Calculated properties

Crystal & Space group & System & Functional & Remark & Result & expt. \\
\hline
orthorhombic Fe$_{2}$NF$_{2}$Cl & Pmmm & - & DFT (PBEsol) & not the ground state & mass per unit volume 4.724 g/cm^3; avg. NN distance r$_{NN}$ 1.983 Å; cell parameter a 2.921 Å; b-axis lattice constant 3.805 Å; unit-cell edge length c 6.300 Å; Fe-site bond length averaged over the 4 nearest neighbours 1.892 Å & - \\
CrSBr & Pmmn & at 4 GPa & DFT-LDA & - & highest spin magnetic moment among all atomic sites 2.638 μ_B & CrSBr (orthorhombic FeOCl-type, Pmmn) at ambient pressure: ordered moment 3.09 μB (for Cr, 1.8 K, neutron powder diffraction) \\
hexagonal In$_{2}$SeS & P$\bar{6}$m2 & - & HSE06@PBE & - & calculated E$_{g}$ 1.15 eV & - \\
tetragonal GaAl$_{6}$P$_{7}$ & I$\bar{4}$m2 & - & DFT (PBEsol) & - & harmonic mean of the directional hole effective masses 0.332 m_0 & - \\